With PET-OMAD-S (machine-learned potential), we obtain for BaMoO8PbW (#82) an average volume per atom of 16 Å³/atom.
In the lab, AgInS2 (R-3m) shows a volume of 19.76 Å³/atom (diffraction). Calculations on AgInS2 (C2/m) with PET-OMat-S (machine-learned potential) yield an average volume per atom of 20 Å³/atom.
In the lab, AgAsO3 (Pca21) shows a volume of 13.57 Å³/atom (diffraction). Calculations on AgAsO3 (#167) with PBEsol yield an average volume per atom of 14 Å³/atom.
Calculations on Nb3MoS3Se2Te3 (Pm) with rev-vdW-DF2 yield an average volume per atom of 23 Å³/atom.
With LDA, we obtain for TaVMoWO11 (R3m) an average volume per atom of 14 Å³/atom.
Calculations on CsCl-type CsBr (Pm-3m) with TPSS yield an average volume per atom of 42 Å³/atom.
With PET-OMat-S+D3(BJ) (machine-learned potential), we obtain for AlGaIn2Te4 (#156) an average volume per atom of 32 Å³/atom.
In the lab, GeO2 (P3121) shows a volume of 13.54 Å³/atom (298 K, diffraction). Calculations on α-quartz germanium(IV) oxide with PBEsol+D3 yield an average volume per atom of 13 Å³/atom.
With PET-OMat-S (machine-learned potential), we obtain for W3Ag (Pm-3m) an average volume per atom of 16 Å³/atom.
With PBEsol, we obtain for Y2HfGeO7 (Cm) an average volume per atom of 15 Å³/atom.
Calculations on GeSi2Sn (#160) with r²SCAN yield an average volume per atom of 24 Å³/atom.
With SevenNet-0 (machine-learned potential), we obtain for Li4NaAg3S4 (P-43m) an average volume per atom of 19 Å³/atom.